Computed values

| formula | symmetry | theory | volume per atom [Å3/atom] | experiment |
|---|---|---|---|---|
| hexagonal Mn5Si3 | - | BEEF-vdW | 12.5 | volume 12.44 Å³/atom (diffraction) |
| TbPO4 | I41/amd | PBE+D3 | 12.2 | volume 12.18 Å³/atom (diffraction) |
| rock salt tantalum carbide | - | r2SCAN+D3 | 11.0 | volume 11.04 Å³/atom (diffraction) |
| marcasite-type RuSb2 | Pnnm | r2SCAN | 21.5 | volume 21.05 Å³/atom (diffraction) |
| C12A7 (Ca12Al14O33) | I-4 | PBEsol | 14.5 | - |
| Bi1 Cd1 Cl1 O2 | P2_1/m | HSE06 | 19.6 | volume 18.65 Å³/atom (293 K, diffraction) |
| tetragonal bismuth oxybromide | - | r2SCAN | 21.9 | volume 20.64 Å³/atom (diffraction) |
| beta-silver telluride | - | HSE06+D3 | 21.5 | volume 22.58 Å³/atom (295 K, diffraction) |
| C14 TiMn2 | - | optB88-vdW | 12.5 | volume 13.27 Å³/atom (diffraction) |
| Co1 Sc2 | I4/mcm | rVV10 | 18.6 | volume 19.04 Å³/atom (diffraction) |
| Mn3 O8 Ta2 | I4_1/a | r2SCAN0 | 11.8 | volume 11.81 Å³/atom (100 K, diffraction) |
| Co2Al5 | P63/mmc | optB86b-vdW | 13.7 | volume 13.67 Å³/atom (diffraction) |
| P-phase sodium niobate | - | PBEsol | 11.8 | volume 11.88 Å³/atom (diffraction) |
| Na1 Sb1 | P2_1/c | r2SCAN+rVV10 | 29.2 | volume 29.80 Å³/atom (diffraction) |
| tetragonal thallium monoselenide | I4/mcm | r2SCAN-L | 29.7 | volume 28.02 Å³/atom (diffraction) |
| B1 dysprosium arsenide | - | vdW-DF3-opt2 | 24.0 | volume 24.14 Å³/atom (diffraction) |